Calculated properties

## Cd1 K4 P2 (R$\bar{3}$m), uniaxial strain ∥ [0001]: +2%
DFT (LDA) results
atomic volume: 34 Å^3/atom

## Magnéli phase V$_{5}$O$_{9}$, +1.6% (001) biaxial strain
PET-OMat-S (machine-learned potential) results
atomic volume: 11 Å^3/atom
experiment: unstrained V5O9 (P-1): volume 10.09 Å³/atom (diffraction)

## Nb1 S6 Sn2 (P$\bar{3}$m1), under an applied pressure of 3 GPa
r²SCAN+rVV10 results
atomic volume: 20 Å^3/atom

## Br2 I1 Na1 Sn1 (P4/mmm)
PET-MAD-S 1.6 (machine-learned potential) results
atomic volume: 41 Å^3/atom

## Au1 Li1 S2 (P$\bar{1}$), P$\bar{1}$ atomic arrangement with 46% mixed pairs
DFT (PBE) results
atomic volume: 22 Å^3/atom

## brannerite-type CdV2O6 (C2/m), +1% biaxial strain in the (010) plane
AM05 results
atomic volume: 12 Å^3/atom
experiment: unstrained CdV2O6 (C2/m): volume 12.01 Å³/atom (diffraction)

## Pb1 Si7 (I$\bar{4}$2m)
DFT (PBE) results
atomic volume: 22 Å^3/atom

## O2 Sn1 (P$\bar{3}$m1)
SevenNet-l3i5+D3(BJ) (machine-learned potential) results
atomic volume: 13 Å^3/atom
experiment: O2 Sn1 (P42/mnm): volume 11.97 Å³/atom (diffraction)

## Co2 Ge2 Y3 (Pbcm)
DFT (PBE) results
atomic volume: 20 Å^3/atom

## Ga1 In1 N2 (P3m1), +1% (0001) biaxial strain
GFN1-xTB (tight binding) results
atomic volume: 15 Å^3/atom

## Ga1 Sb1 Sr1 Zr1 (Amm2), uniaxial strain ∥ [100]: +1%
SevenNet-0 (machine-learned potential) results
remark: doubtful: it relaxed to a cell whose proportions differ from the given one's by over 8%
atomic volume: 28 Å^3/atom

## B3 Co7 Zn5 (Pmma)
DFT (PBE) results
atomic volume: 10 Å^3/atom

## KCuH2S2 (P-4m2), at 8 GPa
PET-OMat-S (machine-learned potential) results
atomic volume: 14 Å^3/atom

## Ru2 Ta1 Ti1 (P4/mmm)
AM05 results
atomic volume: 15 Å^3/atom

## La3YO6 (P3m1), -1% uniaxial strain along [1-100]
MACE-MPA-0 (machine-learned potential) results
atomic volume: 16 Å^3/atom

## Al1 Cu2 O4 Sc1 (P$\bar{3}$m1)
PBE+U results
atomic volume: 12 Å^3/atom